First-principles data

r2SCAN gives RuPt (P4/mmm) a volume of 14.4 Å³/atom.
HSE06 predicts that PtPd3Mn4 (I4/mmm) (-3.6% uniaxial strain along [100]) has a density of states within about 0.4 eV of the Fermi level of 0.261 states/eV per atom, a largest spin moment on one atom of 4.463 μB and a uniaxial stress, positive in tension of -4.894 GPa.
SevenNet-0 (machine-learned potential) gives tetragonal WZnAl₂ (I4̄m2) (remark: without LO-TO splitting) a highest zone-center phonon frequency of 289 cm-1.
r2SCAN gives trigonal MgZn₅O₆ (P3̄m1) a lattice constant a of 3.012 Å, a lattice constant c of 14.74 Å, a density of 6.415 g/cm³, a mean distance to the nearest neighbour of 2.125 Å, a shortest distance from Zn to its first shell of neighbours of 2.132 Å and a longest distance from Zn to its first shell of neighbours of 2.141 Å.
r2SCAN+SOC predicts that trigonal BaSrPt₂As₂ (P3̄m1) has a density of states within about 0.2 eV of the Fermi level of 0.675 states/eV per atom.
N12 gives burnt lime ((111) biaxial strain, ε = +0.8%) (remark: without LO-TO splitting) a highest zone-center phonon frequency of 258 cm-1. In experiments on unstrained CaO (Fm-3m), the highest zone-centre phonon is 311 cm⁻¹.
r2SCAN predicts that tetragonal Ca₂SiTe₄ (I4̄2m) has a hole mass (harmonic mean over directions) of 1.386 m_e.
PBEsol gives tetragonal Na₅PS (P4/mmm) a bulk modulus of 29 GPa.
r2SCAN+rVV10 gives trigonal TiSnS₄ (P3m1) (ε_biax = -3% in the (0001) plane, all other strains zero) an energy relative to the unstrained cell of 23.19 meV/atom and a mean in-plane stress, positive in tension of -6.173 GPa.
PBEsol predicts that trigonal CaMg₅As₄ (P3̄m1) ((101̄0) biaxial strain, ε = -4.5%) has a volume of 20.7 Å³/atom.
PBEsol predicts that HfNb4 (Fmmm) has a volume of 18.2 Å³/atom.
HSE06 gives cubic Nb₆PtGa (Pm3̄) (lattice fixed to that of Mo₆PtGa) a computed band gap of 0.00 eV.
HSE06 gives CsNaPdH2 (R3m) a volume of 26.6 Å³/atom.
r2SCAN+D3(BJ)-ATM+SOC gives monoclinic ordered PtS₁.₂₅Se₀.₇₅ (Pm) a formation energy of -0.49 eV/atom.
r2SCAN+SOC gives orthorhombic TiVMo₂N₂ (Imm2) a computed band gap of 0.00 eV.
PET-OMAD-S (machine-learned potential) gives BeCd3Te4 (I-42m) (remark: without LO-TO splitting) a highest zone-center phonon frequency of 424 cm-1.
PBEsol gives Ruddlesden-Popper Ba₂ZrO₄ (I4/mmm) ((001) biaxial strain, ε = -3%) a static dielectric constant of 32.2.
SevenNet-0 (machine-learned potential) gives cubic ZrCu₂Ga (Fm3̄m) (-1.5% axial strain in the [111] direction) an energy relative to the unstrained cell of 0.018 meV/atom and a uniaxial stress, positive in tension of -0.070 GPa.
rev-vdW-DF2 predicts that orthorhombic MgLuNO (Pmma) has a computed band gap of 1.27 eV.
r2SCAN predicts that rhombohedral CuSiPS (R3m) has a mean electron effective mass of 0.33 m_e.
PBEsol gives monoclinic GaAl₂BSb₄ (Pm) (remark: without LO-TO splitting) a highest zone-center phonon frequency of 522 cm-1.
MACE-MPA-0 (machine-learned potential) predicts that tetragonal Li₂GaAlO₄ (I4̄) (remark: without LO-TO splitting) has a highest zone-center phonon frequency of 696 cm-1.
r2SCAN predicts that tetragonal ordered Mg₀.₄Cd₀.₆Se (I4̄m2) ((001) biaxial strain, ε = +0.5%) has a volume of 27.9 Å³/atom.
revTPSS gives hexagonal magnesium monoxide (P6₃/m) a computed band gap of 3.45 eV. Measurements on MgO (magnesia, Fm-3m) find a band gap of 7.8 eV.
rev-vdW-DF2 gives tetragonal SrCuTeF (P4/nmm) a volume of 20.9 Å³/atom.
GFN1-xTB (tight binding) gives hexagonal Ti₂S (P6₃/mmc) a volume of 16.7 Å³/atom. Experiment gives Ti2S (Pnnm) a volume of 14.72 Å³/atom (diffraction).
B3LYP predicts that cubic NaYRuH₆ (F4̄3m) ((111) biaxial strain, ε = -0.8%) has a computed smallest direct gap of 4.419 eV.
r2SCAN+rVV10 predicts that monoclinic Zr₃TiZn₂N₂ (Pm) has a formation energy of -1.13 eV/atom.
r2SCAN+SOC predicts that monoclinic Ca₂N₂H (C2/c) (remark: doubtful: it includes the strain energy of another functional's geometry) has a formation energy of -0.72 eV/atom.
PBEsol on HSE06 bands with spin–orbit coupling gives trigonal MgCdZnO₃ (P3m1) (+0.75% axial strain in the [11̄00] direction) an electron mobility at 300 K (mean over directions) of 205.9 cm²/(V s), an electron mobility at 300 K (along the stress) of 184.9 cm²/(V s) and an electron mobility at 300 K (across the stress, on average) of 216.4 cm²/(V s).
SG4 gives tetragonal IrPtSn₄ (P4/mmm) a shear modulus (Hill average) of 40.34 GPa, a Young's modulus (Hill average) of 109.2 GPa, an elastic constant C11 of 170.5 GPa, an elastic constant C12 of 98.51 GPa, an elastic constant C13 of 100.8 GPa and an elastic constant C33 of 172.7 GPa.
mBEEF predicts that tetragonal SrMgZnGa₂ (I4̄m2) ((110) biaxial strain, ε = -0.75%) has a volume of 21.7 Å³/atom.